DFT results

r²SCAN predicts that the (110) surface plane of PtCoSi (F-43m) (3.9 Å thick film) (remark: doubtful: it includes the strain energy of another functional's geometry) has a surface energy of 1.78 J/m².
GGA-PBEsol gives a neutral Zr vacancy in Zr2Co6B (Fm-3m) (36-atom cell, from the pure elements) a formation energy of 5.40 eV.
r²SCAN gives the (100) surface plane of orthorhombic FeCaO3 (10.5 Å thick film) a work function of 5.84 eV.
r²SCAN gives the (001) surface plane of Rh2Ta (I4_1/amd) (6.0 Å thick film) a work function of 4.79 eV.
MACE-MPA-0 (machine-learned potential) gives HfNi (P31m) a formation energy of -0.43 eV per atom. As measured, HfNi (Cmcm) has a formation enthalpy of -96.7 kJ/mol (by direct synthesis calorimetry).
PET-MAD-S 1.6 (machine-learned potential) gives the (100) surface plane of NaCsSb (I4/mmm) (5.5 Å thick film) a surface energy of 0.28 J/m².
HSE12s gives the point defect Rh_Co (next to 4 Co and 8 Fe) in PdCo3Fe4 (I4/mmm) (substitution level 1/12) a density of states within about 0.4 eV of the Fermi level of 0.235 states/eV per atom, a spin polarisation near the Fermi level of -6.92 %, a net spin moment of the cell of 75.87 μB and a largest spin moment on one atom of 3.567 μB.
vdW-DF-C09 gives the neutral point defect Va_Br in RbO4Br (Pnma) (48-atom host supercell) a net spin moment of the cell of 3 μB and a largest spin moment on one atom of 0.801 μB.
SevenNet-0 (machine-learned potential) gives CuAg4 (P4/mmm) a formation energy of 0.04 eV per atom.
mTASK gives a 2D slab of ordered SnS1.5Te0.5 (C2/m) (2 layers thick) an ionization energy of 6.15 eV.
rSCAN predicts that ordered CoZnSn0.5Si0.25Ge0.25 (Imm2) has a theoretical band gap of 0.00 eV.
WC gives the (110) surface plane of Ga2GeTe (I-42d) (12.6 Å thick film) a theoretical band gap of 0.58 eV.
r2SCAN+D3(BJ) gives a neutral S-on-W antisite (site 2 of 3) in NbW3S7Se (P3m1) (36-atom cell) a density of states within about 0.4 eV of the Fermi level of 0.248 states/eV per atom.
r2SCAN+rVV10 predicts that Sn2RhIrMg4 (P-6m2) has a density of states within about 0.4 eV of the Fermi level of 0.378 states/eV per atom.
HSE predicts that the point defect Y_W (14-fold site) in W (Pm-3n) (substitution level 1/32) (remark: doubtful) has a substitution energy of 3.06 eV.
GGA-PBEsol predicts that RhPt2CeB (P4/mmm) has a largest spin moment on one atom of 0.573 μB and an energy of mixing from CeRh3B and CePt3B in the Pm-3m structure of 14.73 meV/atom.
rMS-RPBEl predicts that the point defect Te_I (next to 1 Bi, 4 I, 4 O and 4 Y) in a sheet of BiYO2I2 (substitution level 1/8) (remark: doubtful: it includes the strain energy of another functional's geometry) has a substitution energy of 1.83 eV.
HSE12s predicts that P substituting for Sb in BaLaPd2Sb2 (P-3m1) (1 in 8) (remark: doubtful) has a density of states within about 0.4 eV of the Fermi level of 0.280 states/eV per atom.
r²SCAN gives Cs2Mg2Zn6As3P3 (C2) a density of 4.586 g/cm³, a mean distance to the nearest neighbour of 2.616 Å, a lattice constant a of 8.275 Å, a lattice constant b of 21.19 Å, a lattice constant c of 5.914 Å and a β of the conventional cell of 134.3 °.
HSE gives Sc2ZnAl3 (P63/mmc) a density of states within about 0.4 eV of the Fermi level of 0.544 states/eV per atom.
PET-OMat-S (machine-learned potential) gives the (101) surface plane of Ni2PdPtFe2 (P4/mmm) (10.2 Å thick film) a surface energy of 2.00 J/m².
rVV10 predicts that a vanadium atom occupying a Ge lattice site in orthorhombic GeS (Pnma) (substitution level 1/16) has a lattice constant a of 10.89 Å, a lattice constant b of 3.730 Å, a lattice constant c of 4.303 Å, a mean distance from the doped site to its 3 nearest neighbours of 2.449 Å and a change in volume per atom of -1.850 %.
r²SCAN predicts that the point defect Se_Sb (site 2 of 8) in ordered Ga0.625Al0.375Sb (Cm) (substitution level 1/24) (remark: doubtful) has a substitution energy of 0.09 eV.
revPBE0 predicts that the point defect Sn_As in MgCaAsO4F (C2/c) (substitution level 1/4) (remark: doubtful) has a theoretical widest gap near the Fermi level of 3.334 eV.